When Bi2S3 (Pnma) is measured, the volume is 25.35 Å³/atom (diffraction). Within optB88-vdW, bismuthinite (bismuth trisulfide) is found to have a volume of 25.5 Å³ per atom.
Within rMS-RPBEl, MgBiSbF12 [P1] (+3% biaxial strain in the (001) plane) is found to have a calculated E_g^dir of 3.316 eV.
Cu2IrMg [P4/mmm] was studied in r²SCAN+SOC, where its mean density of states in a window of roughly ±0.2 eV centred on E_F equals 0.516 states/eV per atom and its Fermi velocity averaged over the Fermi surface equals 5.015 10⁵ m/s.
Within HSE06 hybrid DFT, Cu3Ru [Pmmm] is found to have a mean density of states in a window of roughly ±0.2 eV centred on E_F of 0.433 states/eV per atom and a Fermi velocity averaged over the Fermi surface of 5.933 10⁵ m/s.
Ag2YZn2 [I4/mmm] (ε_biax = +2.4% in the (110) plane) was studied in WC, where its calculated band gap equals 0.00 eV.
Within HSE06+D3(BJ), Ga2SSe [R3m] is found to have a softest optical mode frequency at q = 0 (negative if unstable) of 24.80 cm^-1.
Within B3LYP, scheelite-type lead(II) molybdate (P = 12 GPa) is found to have a calculated band gap of 3.64 eV.
Within DFT-LDA, Nb4SSe7 [P3m1] is found to have a mean density of states in a window of roughly ±0.4 eV centred on E_F of 0.558 states/eV per atom.
Within BEEF-vdW, BaCu2F2S2Sr [P4mm] is found to have a calculated E_g^dir of 1.683 eV.
Within r²SCAN+D3(BJ), HfS2Se2Ta [P2/m] is found to have a volume of 22.1 Å³ per atom.
Ba3Zn3SbAs2H3 [R3] was studied in GGA-PBEsol, where its elastic tensor component C13 equals 27.40 GPa, its elastic tensor component C33 equals 65.06 GPa, its elastic tensor component C44 equals 39.96 GPa, its isotropic Poisson ratio (VRH) equals 0.212, its aggregate compressional wave velocity V_P equals 4.082 km/s and its aggregate shear-wave velocity V_S equals 2.467 km/s.
Within B1WC, 3R-molybdenum(IV) sulfide [R3m] (ε_biax = -0.8% in the (0001) plane) is found to have a calculated E_g^dir of 2.582 eV.
Se4SnSr3 [Cmmm] was studied in GGA-PBEsol, where its mean long-wavelength refractive index equals 2.678.
AgNi5 [P4/mmm] (constrained to the Ni5Cu lattice) was studied in HSE06 hybrid DFT, where its calculated band gap equals 0.00 eV.
CHf2Mg [P6_3/mmc] was studied in SCAN, where its mean density of states in a window of roughly ±0.2 eV centred on E_F equals 0.583 states/eV per atom.
Within MACE-MPA-0 (machine-learned potential), V2In2N [R-3m] is found to have a softest optical mode frequency at q = 0 (negative if unstable) of 41.87 cm^-1.
Within PET-OMat-S (machine-learned potential), NiPd3Si8 [Pm-3m] is found to have a bulk modulus B_0 of 128 GPa.
Within PBEsol+SOC, Al3CuSc2 [P-6m2] is found to have a calculated band gap of 0.00 eV.
Within r2SCAN meta-GGA, Ag3AsSe4 [P-43m] (remark: doubtful) is found to have a mean density of states in a window of roughly ±0.2 eV centred on E_F of 0.353 states/eV per atom.
Within SevenNet-0 (machine-learned potential), AsPdSb [Pmn2_1] (remark: doubtful: it relaxed to a cell whose proportions differ from the given one's by over 8%) is found to have a softest optical mode frequency at q = 0 (negative if unstable) of 32.09 cm^-1.
Within HSE06 hybrid DFT, Ti5Ag [Cmmm] (remark: doubtful: it includes the strain energy of another functional's geometry) is found to have an E_f of 0.11 eV/atom.
Cd4S3Se [I4/mmm] was studied in GGA-PBEsol (remark: without LO-TO splitting), where its highest optical phonon frequency at Γ equals 246 cm^-1.
Within HSE06 hybrid DFT, BeCd3N2O [P4/mmm] (remark: doubtful: it includes the strain energy of another functional's geometry) is found to have an E_f of -0.15 eV/atom.
BaAg2TiF8 [P2/m] (+1.5% biaxial strain in the (100) plane, other dimensions held) was studied in r2SCAN meta-GGA, where its softest optical mode frequency at q = 0 (negative if unstable) equals 39.67 cm^-1, its average electronic part of the relative permittivity equals 2.692 and its mean long-wavelength refractive index equals 1.641.